Calculated properties

calcium zirconate in P4mm, #99, fixed PbZrO<sub>3</sub> cell | PBEsol | mean electron mass 0.64 electron masses
lutetium aluminum niobium oxide (Lu<sub>4</sub>AlNbO<sub>10</sub>) in Cc, #9, (100) plane strained biaxially by -2.4% | PBE | longest distance from Nb to its first shell of neighbours 1.861 Å | strain normal to the (100) plane 2.181 %
trigonal Te in P3121, +2% biaxial strain in the (0001) plane | r²SCAN+D3(BJ) | energy relative to the unstrained cell 1.769 meV/atom | mean in-plane stress, positive in tension 0.436 GPa
wurtzite silver bromide | PBEsol | calculated band gap 0.91 eV [measured: AgBr (Fm-3m): band gap 2.69 eV (4.2 K, optical absorption)]
hafnium monosilicide in Cmmm, #65 | PW91 | volume 17.9 Å³ per atom [measured: HfSi (Pnma): volume 16.97 Å³/atom (diffraction)]
Ga<sub>2</sub>AlPAs<sub>2</sub> in I-4m2, #119 | PBEsol | hole mass (harmonic mean over directions) 0.170 m_e
beta-lithium aluminide in Fd-3m, #227, (111) plane strained biaxially by -2% | MACE-MPA-0 (machine-learned potential) (remark: without LO-TO splitting) | top optical phonon 379 cm⁻¹
indium gallium aluminum nitride (In<sub>6</sub>GaAlN<sub>8</sub>) in P3m1, #156 | PBE+D4 | hole mass (harmonic mean over directions) 0.162 m_e
Cs<sub>2</sub>SnGeBr<sub>6</sub> in P4/m, #83 | PBE (remark: doubtful: the gap is so narrow that the bands may be inverted) | hole mass (harmonic mean over directions) 0.036 m_e
scandium lead tantalum oxide (ScPb<sub>2</sub>TaO<sub>6</sub>) in Pmm2, #25 | PBEsol | mean electron mass 0.34 electron masses
WOS in Cmmm, #65, +2% strain applied along the [100] axis | LAK | density of states within about 0.2 eV of the Fermi level 0.310 states/eV per atom
ordered GaP<sub>0.8</sub>As<sub>0.2</sub> in Cm, #8 | PET-OMAD-S (machine-learned potential) | bulk modulus 75 GPa